Computed values

formula; symmetry; case; theory; result; measured
WAl5; R-3c; -; r2SCAN; density of states within about 0.4 eV of the Fermi energy 0.255 states/eV per atom; -
Ca3Hf3Sb2P4; P-1, #2; -; MS0; density of states within about 0.4 eV of the Fermi energy 0.178 states/eV per atom; -
L12 Au3Cu; -; -; LDA; density of states within about 0.4 eV of the Fermi energy 0.286 states/eV per atom; -
MnGa4; Im-3m, #229; -1% biaxial strain in the (111) plane; HSE06; "density of states within about 0.4 eV of the Fermi energy 0.225 states/eV per atom; largest atomic spin magnetic moment 2.910 μB; elastic strain energy 1.932 meV/atom; direction-averaged in-plane stress σip (positive for tension) -1.744 GPa"; unstrained MnGa4 (cubic PtHg4 type, Im-3m): ordered moment = 0.8 μB (for Mn, 1.5 K, neutron powder diffraction)
In3GaAsN2Sb; Cm; -; rVV10; density of states within about 0.4 eV of the Fermi energy 0.172 states/eV per atom; -
Pt3Al; I4/mcm, #140; -; PBEsol; density of states within about 0.4 eV of the Fermi energy 0.514 states/eV per atom; -
HfTiIr6; Fm-3m; -; optB88-vdW; "density of states within about 0.4 eV of the Fermi energy 0.760 states/eV per atom; highest phonon frequency at q = 0 for the cell used in the calculation 211.1 1/cm"; -
Mg4Au4GaSn3; P-43m, #215; -; r2SCAN+rVV10; density of states within about 0.4 eV of the Fermi energy 0.325 states/eV per atom; -